| compound | space group | case | method | remark | mean atomic volume [A^3/atom] | experiment |
|---|---|---|---|---|---|---|
| rhombohedral Y3BiO6 | R-3 | - | MACE-MPA-0 (machine-learned potential) | - | 16.0 | - |
| orthorhombic Cr3B4 | Immm | at 8 GPa | r2SCAN | - | 7.7 | Cr3B4 (Immm) at ambient pressure: volume 8.20 Å³/atom (diffraction) |
| tetragonal MnPd8 | I4/mmm | ferromagnetic | r2SCAN | doubtful | 14.9 | - |
| monoclinic Mg6Zn4Se2TeS7 | Pm | - | r2SCAN | - | 22.9 | - |
| monoclinic MgGaAlS3Se | Cm | - | PBEsol | - | 22.4 | - |
| triclinic PdS2Br6 | P-1 | at 4 GPa | r2SCAN+rVV10 | - | 24.2 | - |
| tetragonal Ag12CuIn3 | P4/mmm | - | r2SCAN | - | 17.8 | - |
| rock-salt NiO | - | - | rVV10 | not the ground state | 9.6 | volume 9.08 Å³/atom (diffraction) |
| hexagonal Cr2MoVN4 | P-6m2 | (0001) plane strained biaxially by -0.75% | r2SCAN | - | 8.6 | - |
| rhombohedral TiNbCo4 | R3m | - | PET-OMat-S (machine-learned potential) | - | 12.4 | - |
| monoclinic CuSn2Sb3 | Cm | (001) plane strained biaxially by +0.5% | PBEsol | - | 31.2 | - |
| tetragonal MnCo2Fe9 | P4/mmm | - | PET-OMat-S (machine-learned potential) | - | 10.7 | - |
| orthorhombic GeO2 | Pbca | - | PET-OMAD-S (machine-learned potential) | - | 9.8 | GeO2 (P42/mnm): volume 9.20 Å³/atom (diffraction) |
| rhombohedral Mg3CdZn3O7 | R3m | (0001) plane strained biaxially by +2.4% | r2SCAN | - | 12.8 | - |
| In7GaP5As3 | P3m1 | - | PET-OMat-S+D3(BJ) (machine-learned potential) | - | 26.0 | - |
| Ag2ZnSiS4 | Pc | +1.5% uniaxial strain along [010] | PBEsol | - | 20.3 | - |